PET-OMAD-S (machine-learned potential) predicts that Cu6Ga2BiSb in P-6m2, No. 187 (remark: without LO-TO splitting) has a highest Γ-point phonon frequency of 230 cm-1.
HSE06 predicts that Fe6Al2O in Fm-3m, No. 225 (magnetic configuration: parallel) has a total magnetic moment per atom of 1.98 μB/atom.
N12 predicts that Ta2TiWCo8 in P-4m2, No. 115 (under 4 GPa) has a reflectance R at λ = 589 nm of 60.22 %, an index of refraction at 589 nm of 3.028, a 589 nm extinction coefficient of 3.772, an index of refraction at 193 nm of 0.915 and a 193 nm extinction coefficient of 2.469.
TM gives LaScO in P4/nmm, No. 129 a volume per atom of 25.0 Å³ per atom.
MACE-MPA-0 (machine-learned potential) gives KAu2P in I-42d, No. 122 (+0.75% isotropic strain within the (001) plane) (remark: doubtful) a volume per atom of 31.9 Å³ per atom.
HSE06 gives titanium(IV) oxide(B) in C2/m, No. 12 a lattice parameter a of 12.16 Å, a unit-cell edge length b of 3.724 Å, a c lattice constant of 6.537 Å, a volumetric mass density of 3.746 g/cm^3, a mean NN distance of 1.844 Å and a lattice angle β of the conventional cell of 107.0 degrees. Experimentally, it has a = 12.197, b = 3.754, c = 6.535 Å (on the paper's own axes) and a density of 3.73 g/cm³ (TiO2(B), monoclinic).
PBEsol predicts that Hg3GeS2Se2 in Cmmm has a DOS within ~0.2 eV of E_F of 0.283 states/eV per atom.
LDA predicts that CuSiS2Se in C2/m, No. 12 (+3.6% isotropic strain within the (001) plane) has a calculated E_g of 0.00 eV.